DFT results

When BaSrTiSnO6 (I-4) is calculated with DFT-PBEsol, the volume per atom is 13 Å³ per atom. We ran DFT-PBE on pyrite-type SnO2 (Pa-3) and found that its volume per atom is 12 Å³ per atom. As measured, SnO2 (P42/mnm) has a volume of 11.92 Å³/atom (diffraction). When YBi2O4Br (P4/mmm) is calculated with DFT-PBEsol, the volume per atom is 17 Å³ per atom. Experiment gives YBi2O4Br (P4/mmm) a volume of 17.10 Å³/atom (diffraction). When Ta3TiGe2Si6 (C2) is calculated with PET-OMat-S (machine-learned potential), the volume per atom is 15 Å³ per atom. When ThCr2Si2-type BaPd2As2 (I4/mmm) is calculated with DFT-PBEsol, the volume per atom is 21 Å³ per atom. When monoclinic LaTaO4 is calculated with DFT (LDA), the volume per atom is 13 Å³ per atom. In experiments on it, the volume is 13.59 Å³/atom (diffraction). When 2H-SnS2 is calculated with PET-MAD-S 1.6+D3(BJ) (machine-learned potential), the volume per atom is 23 Å³ per atom. When Sn2SiGeO8 (Immm) is calculated with DFT-PBEsol, the volume per atom is 10 Å³ per atom. We ran MACE-MPA-0 (machine-learned potential) on CuInO2 (P3m1) and found that its volume per atom is 15 Å³ per atom. Measurements on CuInO2 (R-3m) find a volume of 13.60 Å³/atom (diffraction). When Sc2Hf2CuAg3 (I4mm) is calculated with PET-OMat-S (machine-learned potential), the volume per atom is 19 Å³ per atom. We ran DFT-r2SCAN on Zn2SeTe (R3m) and found that its volume per atom is 26 Å³ per atom. We ran MACE-MPA-0 (machine-learned potential) on CsYHgS3 (Cmcm) and found that its volume per atom is 30 Å³ per atom. When In3AlGa2N6 (P31m) is calculated with DFT-r2SCAN, the volume per atom is 13 Å³ per atom. We ran rigid-ion Morse (force field) on clinopyroxene MgGeO3 (C2/c) and found that its volume per atom is 12 Å³ per atom. As measured, it has a volume of 10.88 Å³/atom (293 K, diffraction). When SnGeTe2 (Cm) is calculated with DFT-PBEsol, the volume per atom is 28 Å³ per atom. When Sc2InN3 (C2/m) is calculated with DFT-PBE, the volume per atom is 12 Å³ per atom.